{"compound": "Zr3TiN", "space_group": "Pm-3m", "method": "r²SCAN+D3(BJ)", "average volume per atom [Å^3/atom]": 17.9}
{"compound": "YSbV2O8", "space_group": "I-4m2", "method": "r²SCAN", "crystallographic density D_x [g/cm3]": 4.547, "average distance from each atom to its closest neighbor [Å]": 1.810, "unit-cell parameter a [Å]": 7.132, "lattice constant c [Å]": 6.325, "average distance from the Sb site to its 8 nearest neighbors [Å]": 2.378}
{"compound": "NbO2 (niobium(IV) oxide)", "space_group": "C2/m, No. 12", "method": "PBEsol", "lowest Γ-point phonon frequency excluding acoustic modes (imaginary reported as negative) [cm⁻¹]": 88.73}
{"compound": "Ti3MoAl2", "space_group": "P-3m1, No. 164", "method": "EAM (force field)", "lowest Γ-point phonon frequency excluding acoustic modes (imaginary reported as negative) [cm⁻¹]": 100.8}
{"compound": "InGa6P7", "space_group": "I-4m2, No. 119", "method": "PBEsol", "total (electronic + ionic) dielectric constant": 13.0}
{"compound": "Sr2Ca2Mg2SbAsP2", "space_group": "Cm", "method": "r²SCAN+D3(BJ)", "E_mix (ref. Sr2Ca2Mg2AsP3 and Sr2Ca2Mg2Sb3As, both Cm) [meV/atom]": 10.86}
{"compound": "MnZn3Se4", "space_group": "P-43m, No. 215", "method": "r²SCAN", "enthalpy of formation [eV atom⁻¹]": -0.75}
{"compound": "Si3As4", "space_group": "P-43m", "method": "r²SCAN", "remark": "without LO-TO splitting", "highest Γ-point phonon frequency [cm⁻¹]": 432}
{"compound": "TaTi3Sb2P2", "space_group": "P3m1, No. 156", "system": "cell parameters taken from ZrTi3Sb2P2", "method": "r²SCAN", "remark": "without LO-TO splitting", "highest Γ-point phonon frequency [cm⁻¹]": 394}
{"compound": "IrPdCuAl", "space_group": "F-43m", "method": "WC", "enthalpy of formation [eV atom⁻¹]": -0.49}
{"compound": "CaMnF6", "space_group": "R-3, No. 148", "method": "HSE06", "remark": "doubtful: two programs disagree under PBEsol", "lowest Γ-point phonon frequency excluding acoustic modes (imaginary reported as negative) [cm⁻¹]": 56.51}
{"compound": "PbHgZn2S4", "space_group": "R3m, No. 160", "method": "PBEsol+U", "average electron effective mass [m_0]": 0.70}
{"compound": "Rb2BaMgSb2", "space_group": "P-4m2, No. 115", "method": "PET-OMAD-S (machine-learned potential)", "lowest Γ-point phonon frequency excluding acoustic modes (imaginary reported as negative) [cm⁻¹]": 36.13}
{"compound": "ZnCo3Al2", "space_group": "P4/mmm, No. 123", "method": "SCAN", "density of states N(E) averaged over approximately E_F ± 0.2 eV [states/eV per atom]": 0.296}
{"compound": "SiO2 (silicon(IV) oxide)", "space_group": "Pnma, No. 62", "method": "MACE-MPA-0+D3(BJ) (machine-learned potential)", "average volume per atom [Å^3/atom]": 8.5, "measured": "SiO2 (P3221): volume = 12.54 Å³/atom (diffraction)"}
{"compound": "CaCu4In", "space_group": "F-43m, No. 216", "method": "BLYP", "remark": "without LO-TO splitting", "highest Γ-point phonon frequency [cm⁻¹]": 232}
{"compound": "ZnAl2SiN4", "space_group": "Pm", "method": "QSGW", "calculated minimum vertical band gap [eV]": 5.107}
{"compound": "δ1-molybdenum mononitride", "method": "N12", "remark": "without LO-TO splitting", "highest Γ-point phonon frequency [cm⁻¹]": 509}
{"compound": "CdBiS2I", "space_group": "C2/m, No. 12", "method": "HSE06", "average distance from the Cd site to its 6 nearest neighbors [Å]": 2.830}
{"compound": "SrCdS2O8", "space_group": "R-3", "system": "on the lattice of SrMgS2O8", "method": "r²SCAN+D4", "remark": "without LO-TO splitting", "highest Γ-point phonon frequency [cm⁻¹]": 1193}
{"compound": "cinnabar (mercury(II) sulfide)", "space_group": "P3221, No. 154", "system": "+1.5% [0001] uniaxial strain", "method": "r²SCAN+D3(BJ)", "calculated minimum vertical band gap [eV]": 1.723, "measured": "unstrained HgS (cinnabar (alpha), P3121): band gap = 2.1 eV (direct)"}
{"compound": "Na2LiVS2Se2", "space_group": "P2", "method": "r²SCAN+D3(BJ)-ATM", "average volume per atom [Å^3/atom]": 34.9}
{"compound": "AlTe (aluminium monotelluride)", "space_group": "R-3m, No. 166", "system": "-0.75% biaxial strain parallel to (0001)", "method": "r²SCAN+D3(BJ)", "energy relative to the unstrained structure [meV/atom]": 0.988, "mean biaxial stress (tension positive) [GPa]": -0.682}
{"compound": "Ta4CuIrAl4", "space_group": "Amm2, No. 38", "method": "HSE12", "calculated VBM–CBM gap [eV]": 0.00}
{"compound": "Hf2AlC", "space_group": "R3m, No. 160", "method": "HSE06", "remark": "without LO-TO splitting", "highest Γ-point phonon frequency [cm⁻¹]": 619}
{"compound": "Mg2CdHg4S7", "space_group": "R3m", "system": "+1% biaxial strain in the (0001) plane", "method": "PBEsol", "average volume per atom [Å^3/atom]": 24.7}
{"compound": "TiTa2Nb3N6", "space_group": "P3m1", "method": "PBEsol", "bulk modulus K [GPa]": 333}
{"compound": "Cu3Sc3SiSe8", "space_group": "P-4, No. 81", "method": "PBEsol", "remark": "without LO-TO splitting", "highest Γ-point phonon frequency [cm⁻¹]": 402}
{"compound": "K2TeO4 (potassium tellurate(VI))", "space_group": "I4/mmm, No. 139", "method": "PBEsol", "direction-averaged hole mass m_h (harmonic mean) [m_0]": 2.095, "arithmetic mean of the Voigt and Reuss shear moduli [GPa]": 41.88, "Hill-averaged Young's modulus [GPa]": 104.8, "elastic modulus C11 [GPa]": 206.8, "elastic modulus C12 [GPa]": 21.57}
{"compound": "KZnCl3", "space_group": "Cmc21, No. 36", "method": "HSE06+D3(BJ)", "calculated minimum vertical band gap [eV]": 5.426}
{"compound": "RbKMgCl4", "space_group": "I4mm", "method": "PBEsol", "direction-averaged hole mass m_h (harmonic mean) [m_0]": 2.222, "arithmetic mean of the Voigt and Reuss shear moduli [GPa]": 11.08, "Hill-averaged Young's modulus [GPa]": 28.68, "elastic modulus C11 [GPa]": 45.82, "elastic modulus C12 [GPa]": 9.88}
{"compound": "RbRhSe2", "space_group": "R-3m, No. 166", "method": "PBEsol", "remark": "without LO-TO splitting", "highest Γ-point phonon frequency [cm⁻¹]": 234}